{"formula": "Ge8Se7S", "sg": "No. 2", "case": "temperature: 600, bands: hse06, doping: 19", "xc": "Boltzmann transport with scattering in proportion to the density of states (r2SCAN's bands fitted to HSE06's, with spin-orbit coupling)", "Seebeck coefficient at 600 K and an electron concentration of 10¹⁹ cm⁻³ (scattering rate proportional to the DOS) [uV/K]": -346, "S (p = 10¹⁹ cm⁻³, T = 600 K, 1/τ ∝ DOS) [uV/K]": 360}
{"formula": "La3SnTe2", "sg": "C2/c", "xc": "r2SCAN+rVV10", "calculated E_gap [eV]": 0.0}
{"formula": "cubic spinel Zn2GeO4", "xc": "r2SCAN", "high-frequency dielectric constant ε∞ (r2SCAN)": 4.12}
{"formula": "rock-salt SnSb", "sg": "Fm-3m", "xc": "r2SCAN+rVV10", "net magnetization [μB/atom]": 0.0}
{"formula": "Sc5Al2O2", "sg": "Imma", "xc": "r2SCAN", "λ × mean-squared phonon energy [meV²]": 237, "Allen-Dynes logarithmic average frequency ωln (r2SCAN, any SOC correction included) [meV]": 20.0}
{"formula": "(111)-oriented Y3InO6 surface", "sg": "No. 206", "xc": "r2SCAN", "VBM depth below vacuum [eV]": 5.8}
{"formula": "galena (PbS)", "sg": "Fm-3m", "xc": "r2SCAN+rVV10", "enthalpy of formation [eV per atom]": -0.7, "measured": "formation enthalpy = -98 kJ/mol (rock-salt)"}
{"formula": "ZnSbO2Cl", "sg": "No. 14", "case": "no spin", "xc": "r2SCAN+rVV10", "average volume per atom [Å^3/atom]": 20}
{"formula": "wurtzite ZnSe", "sg": "P63mc", "xc": "Boltzmann equation in r2SCAN", "r2SCAN BTE coherent share of κ_lat at 300 K [%]": 0.31, "κL,max/κL,min at 300 K (r2SCAN, BTE)": 1.06, "lowest principal lattice thermal conductivity at 300 K from the phonon Boltzmann equation with r2SCAN force constants [W/m·K]": 16.62, "r2SCAN BTE mode-averaged phonon linewidth normalized by frequency at 300 K [%]": 0.91, "average lattice thermal conductivity at 300 K (r2SCAN) [W/m·K]": 16.9, "measured": "ZnSe (cubic, F-43m): thermal conductivity = 18 W/(m K) (single crystal)"}
{"formula": "Cu3In3O8", "sg": "No. 14", "xc": "r2SCAN+rVV10", "calculated density [g/cm^3]": 6.57, "E_compound − E_competing phases [meV per atom]": 35, "E_coh [eV per atom]": 4.42}
{"formula": "InAlO2", "sg": "No. 33", "xc": "r2SCAN+rVV10", "average volume per atom [Å^3/atom]": 16}
{"formula": "Ti3MoGa2", "sg": "P-3m1", "case": "(0001) surface", "xc": "PBEsol", "surface energy [J m⁻²]": 2.3}
{"formula": "TlGaCl4", "sg": "No. 62", "xc": "r2SCAN", "average volume per atom [Å^3/atom]": 30}
{"formula": "(001)-oriented AgCu2PSe4 surface", "sg": "No. 121", "xc": "r2SCAN", "remark": "may be polar", "surface energy [J m⁻²]": 0.6}
{"formula": "NiZr2N2", "sg": "I4/mmm", "xc": "PBEsol", "G-modulus [GPa]": 139, "Young's modulus [GPa]": 351}
{"formula": "La2SnTe", "sg": "No. 15", "xc": "HSE06", "remark": "without scattering by electrons; metallic, and in good metals electrons carry most of the heat; the lattice part leaves out scattering by electrons, so may be too high", "κ_lat (a axis, 300 K, HSE06 BTE) [W/m·K]": 13.86, "b-axis lattice thermal conductivity at 300 K (HSE06, phonon BTE) [W/m·K]": 12.14, "lattice thermal cond. κ_latt ∥ c (T = 300 K, HSE06, Boltzmann eq.) [W/m·K]": 13.94, "orientation-averaged phonon thermal conductivity at 300 K excluding phonon-isotope scattering (BTE with the HSE06 hybrid functional) [W/m·K]": 13.69, "κph at 300 K along the most thermally conductive direction, from the BTE at the HSE06 level [W/m·K]": 14.03}
{"formula": "Ca3Au", "sg": "No. 62", "xc": "r2SCAN+rVV10", "incompressibility [GPa]": 28}
{"formula": "B2 NiSi", "xc": "r2SCAN, harmonic", "minimum optical phonon frequency at q = 0 (r2SCAN, imaginary given as negative) [1/cm]": 241, "highest Γ-point phonon frequency without LO-TO splitting (r2SCAN) [1/cm]": 241, "r2SCAN frequency of the softest cell-doubling mode (imaginary shown as negative) [1/cm]": 54, "largest imaginary phonon frequency (r2SCAN, given as negative, 0 if none) [1/cm]": 0, "r²SCAN maximum phonon frequency ω_max [1/cm]": 376, "mode-averaged phonon frequency ω_avg from the r2SCAN meta-GGA [1/cm]": 208, "measured": "NiSi (Pnma): highest zone-centre phonon = 398 cm⁻¹ (film, Raman scattering at room temperature)"}
{"formula": "HgZnS2", "sg": "No. 160", "xc": "G0W0@r2SCAN (with r2SCAN's spin-orbit coupling added)", "calculated spin-orbit-corrected G0W0 minimum direct gap [eV]": 1.52, "calculated G0W0+SOC direct–fundamental gap difference [eV]": 0.00}
{"formula": "β-GaS", "xc": "derived from AMSET without the carriers' screening of phonons (r2SCAN's bands fitted to HSE06's, with spin-orbit coupling), and from the phonons' Boltzmann equation (r2SCAN+rVV10)", "n-type zT_max at 600 K with κ_lat extrapolated from 300 K": 0.104}
{"formula": "Ga4SnSe7", "sg": "Pc", "case": "(100) surface", "xc": "r2SCAN+rVV10", "surface energy [J m⁻²]": 0.4}
{"formula": "NbTe4Br", "sg": "No. 15", "xc": "AMSET (on r2SCAN's bands)", "electron drift mobility in the photodiode [cm² V⁻¹ s⁻¹]": 23.1, "μh (photodiode) [cm² V⁻¹ s⁻¹]": 27.2}
{"formula": "Fe4Pt5", "sg": "I4/mmm", "xc": "r2SCAN", "calculated density [g/cm^3]": 15.57, "E_compound − E_competing phases [meV per atom]": 83, "E_coh [eV per atom]": 5.48, "DOS(EF) [per eV per atom]": 0.77}
{"formula": "ZrSi2", "sg": "Cmcm", "case": "(130) surface", "xc": "r2SCAN", "work function [eV]": 4.2, "measured": "ZrSi2 (Cmcm): work function = 4.1 eV"}
{"formula": "Pr2NdSi4", "sg": "No. 71", "xc": "rev-vdW-DF2", "remark": "4f moments left out", "net magnetization [μB/atom]": 0.0}
{"formula": "(10-17)-oriented Zr3TaFe8 surface", "sg": "No. 160", "xc": "r2SCAN", "surface energy [J m⁻²]": 2.5}
{"formula": "(100)-oriented Mg3Ir2P2 surface", "sg": "No. 12", "xc": "r2SCAN", "work function [eV]": 4.3}
{"formula": "(011)-oriented β-NbON surface", "xc": "r2SCAN+rVV10", "surface energy [J m⁻²]": 1.9}
{"formula": "In3AlP4", "sg": "No. 121", "case": "temperature: 900, bands: hse06, carriers: electrons, doping: 19", "xc": "strained cells' stresses (r2SCAN)", "longitudinal elastic modulus (AMSET input) [GPa]": 124}
{"formula": "Y9AlGe3S21", "sg": "No. 146", "xc": "r2SCAN", "hydrostatic piezoelectric strain constant [pC/N]": 13.4, "lowest principal piezoelectric d coefficient (E ∥ polar axis) [pC/N]": -20.9, "largest shear piezoelectric strain constant [pC/N]": 59.5, "k²_max (thickness-shear mode) [%]": 23.8}
{"formula": "V2Cu", "sg": "No. 139", "xc": "LDA", "average volume per atom [Å^3/atom]": 12}
{"formula": "RbHfSe2", "sg": "No. 164", "xc": "r2SCAN+rVV10", "current spin polarization P (majority minus minority) [%]": 0.00, "root-mean-square band velocity at EF [10⁵ m/s]": 5.18, "ωp,min over all directions [eV]": 1.64, "ρ0λ [10⁻¹⁶ Ω m²]": 21.5, "best-axis ρλ product [10⁻¹⁶ Ω m²]": 15.9, "ρ × λ (worst-case axis) [10⁻¹⁶ Ω m²]": 75.4}